First-principles data

AsF5 in P63/mmc; r²SCAN; V/N: 14.8 A^3/atom [lab value: volume = 15.42 Å³/atom (diffraction)]
Cu3K4O6 in C2/m; r²SCAN; V/N: 17.0 A^3/atom
OsSc5Sb3 in P63/mcm; r²SCAN; calculated bandgap energy: 0.00 eV
rocksalt BiSc; r²SCAN; net spin moment: 0.00 Bohr magnetons per atom
AgP2O6 in P2/m; r²SCAN; max. atomic moment: 0.51 μB; μ0M: 0.00 T; energy of the lowest non-ferromagnetic order relative to the ferromagnetic state: -19.2 meV per magnetic atom
RhAg2NaF6 in Fm-3m; r²SCAN; ρ: 5.57 g/cm3; formation energy with respect to competing phases: 70 meV/atom; cohesive energy: 3.52 eV atom⁻¹
LiTl2TaS4 in I-4; GGA-PBE; formation energy: -0.83 eV atom⁻¹
AlSr2LiSi2 in Pnma; r²SCAN; V/N: 23.6 A^3/atom
WCaBa2O6 in C2/m; GGA-PBE; ρ: 6.51 g/cm3; formation energy with respect to competing phases: -59 meV/atom; cohesive energy: 6.09 eV atom⁻¹
Cr2TeO6 in P21212; r2SCAN+U; calculated minimum direct band gap: 2.28 eV
Mn5Sr5O13 in P4/m, gap: own, wavelength: 589, thickness: 500; r2SCAN+U; calculated optical absorption edge minus bandgap: 0.04 eV; calculated EP at the smallest direct gap: 0.28 eV; real part of the complex refractive index at 589 nm: 2.30; Δn at 589 nm: 1.024
TlMoF4 in C2; a learned potential, on a structure that the potential relaxed and DFT didn't; V_MLIP (MLIP-relaxed geometry, not DFT-relaxed): 17.82 A^3/atom; E_f (MLIP energy and geometry, not DFT-relaxed): -2.156 eV atom⁻¹; MLIP energy above competing phases (MLIP-relaxed structure, no DFT relaxation): 55 meV/atom
NbFeSe3 in P21/m; r2SCAN+rVV10; V/N: 22.0 A^3/atom
Ba2RuH6 in Fm-3m; r²SCAN; ρ: 4.89 g/cm3; formation energy with respect to competing phases: -191 meV/atom; cohesive energy: 3.38 eV atom⁻¹
BaCaCo2O5 in P4/nbm; r2SCAN+U+rVV10 fit to orders, Monte Carlo; antiferromagnetic ordering temperature T_N by total-energy mapping: 523 K
Cu2PuLa2 in P4/mbm; GGA-PBE; max. atomic moment: 5.45 μB; μ0M: 0.00 T; magnitude of the spin polarization at the Fermi level: 0.0 %; energy of the lowest non-ferromagnetic order relative to the ferromagnetic state: -50 meV per magnetic atom